Ge2 Ir1 Mn1 Y1 (space group F222, no. 22) by DFT-HSE06 => average volume per atom 17.7 Å³ per atom
Ba1 Mg1 Mo1 O6 Sr1 (space group F-43m, no. 216), at a pressure of 10 GPa by CHGNet 0.3.0 (machine-learned potential) => average volume per atom 12.4 Å³ per atom
Ti2AgAl3 (space group Cmmm), +0.75% biaxial strain in the (010) plane by DFT-r2SCAN => average volume per atom 16.2 Å³ per atom
ZnSnSb2 (space group I-42d) by N12 => average volume per atom 31.3 Å³ per atom
ZrTiB4 (space group P6/mmm), 1 + 1 superlattice by DFT (LDA) => average volume per atom 9.0 Å³ per atom
Hf1 Se3 Sn1 Te1 (space group P3m1, no. 156) by DFT (LDA) => average volume per atom 25.2 Å³ per atom
Cs2 F6 Li1 Rh1 (space group P-3m1, no. 164) by DFT-r2SCAN => average volume per atom 17.2 Å³ per atom
cubic TiS$_{2}$, (110) biaxial strain, ε = -0.75% by OFR2 => average volume per atom 18.9 Å³ per atom; vs lab value: unstrained TiS2 (C2/m): volume = 39.12 Å³/atom (diffraction)